With DFT-PBE, we obtain for tetragonal MgLa2O4 (#139) (uniaxially strained by +1.6% along [110]) (remark: doubtful) a hole effective mass mh* harmonically averaged over directions of 1.780 mₑ.

Calculations on antifluorite magnesium plumbide ((001) biaxial strain, ε = -0.75%) with DFT-PBEsol (remark: doubtful: the k-mesh, or the interpolation on it, may be too coarse) yield a DOS near EF (about ±0.2 eV) of 0.104 states/eV per atom.

Calculations on Nb2CAl (R-3m) with LAK (remark: doubtful: it includes the strain energy of another functional's geometry) yield a heat of formation of -0.50 eV per atom.

With DFT-PBEsol, we obtain for tetragonal Fe5Co2PtNi2 (#99) a magnetic moment per atom of 1.84 μB per atom.

With DFT-PBE, we obtain for orthorhombic In4N3As (#38) ((010) biaxial strain, ε = -1%) a DOS near EF (about ±0.2 eV) of 0.124 states/eV per atom, a strain energy per atom of 1.852 meV atom⁻¹ and an avg. in-plane stress (+ = tension) of -1.496 GPa.

Calculations on CsCl-type TiCo (under uniaxial strain of -2.25% in the [111] direction, other dimensions fixed) with MEAM (force field) yield a strain energy per atom of 7.153 meV atom⁻¹ and an axial stress under uniaxial loading (tensile positive) of -8.375 GPa.

Calculations on monoclinic GeSi2C3 (#12) with DFT-PBE yield a DOS near EF (about ±0.4 eV) of 0.181 states/eV per atom.

With DFT-PBEsol, we obtain for rhombohedral LaScB2Te6 (#148) (remark: doubtful) an electron band mass of 0.67 mₑ.

Calculations on Pb7S6Se (C2/m) (-1% uniaxial strain along [001]) with DFT-PBE yield a strain energy per atom of 0.463 meV atom⁻¹ and an axial stress under uniaxial loading (tensile positive) of -0.510 GPa.

Measurements on unstrained BaCd2P2 (P-3m1) find a band gap of 1.51 eV (extrapolated with Varshni's formula, for 0 K, by photoluminescence). Calculations on BaCd2P2 (P-3m1) (+1% biaxial strain in the (11-20) plane) with GW (G0W0 from PBE) yield a calculated Eg (direct) of 1.039 eV.

With DFT (LDA), we obtain for AgTl (P4/mmm) (on the lattice of AgCd) a mean nearest-neighbor separation of 2.852 Å and an average of the 12 shortest interatomic distances from the Tl site of 2.920 Å.

Experimentally, CuGaS2 (gallite, I-42d) has a density of 4.35 g/cm³ (calculated from X-ray cell). Calculations on trigonal copper gallium sulfide (#156) with DFT-PBE yield a mass per unit volume of 4.204 g/cm3, a mean nearest-neighbor separation of 2.271 Å, an a of 3.801 Å, a c-axis lattice parameter of 6.231 Å and a shortest distance between copper and a neighbouring atom of 2.283 Å.